Computed values

orthorhombic Cs₂AuAs in Cmcm, orthorhombic by DFT (r2SCAN) (remark: doubtful) -> static dielectric constant 13
YScO4 in Cm, +1% biaxial strain in the (010) plane by DFT-PBEsol -> static dielectric constant 14
monoclinic Pb₃CdSe₄ in C2/m, monoclinic by DFT (r2SCAN) (remark: doubtful) -> static dielectric constant 121
Ca3WO6 in P21/c by DFT-PBEsol -> static dielectric constant 27; vs observed: static permittivity 15.3 (polycrystal, microwave dielectric measurement)
monoclinic ordered Sr₀.₂Ca₀.₈O in C2/m, monoclinic, -1.6% isotropic strain within the (001) plane by DFT (r2SCAN) -> static dielectric constant 15
monoclinic PbBiO₂F in P2₁/m, monoclinic, -0.75% axial strain in the [001] direction by DFT (r2SCAN) -> static dielectric constant 27
tetragonal NaZnAsO₄ in I4̄, tetragonal, uniaxial ε_[100] = +2%, ε_⊥ = 0 by DFT-PBEsol -> static dielectric constant 8
rock-salt CaO, uniaxial ε_[110] = +1.6%, ε_⊥ = 0 by DFT (LDA) -> static dielectric constant 16; vs observed: unstrained CaO (Fm-3m): static permittivity 11.1 (infrared dielectric response)
tetragonal CsMg₄PAs₂ in P4/mmm, tetragonal, under 3 GPa by DFT-PBEsol (remark: doubtful) -> static dielectric constant 12
orthorhombic K₂Li₂ZrTe₄ in C222, orthorhombic by DFT-PBEsol -> static dielectric constant 11
monoclinic Sr₂GaBiO₆ in C2/m, monoclinic by DFT-PBEsol (remark: doubtful) -> static dielectric constant 24
KAgF2 in P63/mmc, -3% biaxial strain in the (11-20) plane by DFT (r2SCAN) -> static dielectric constant 7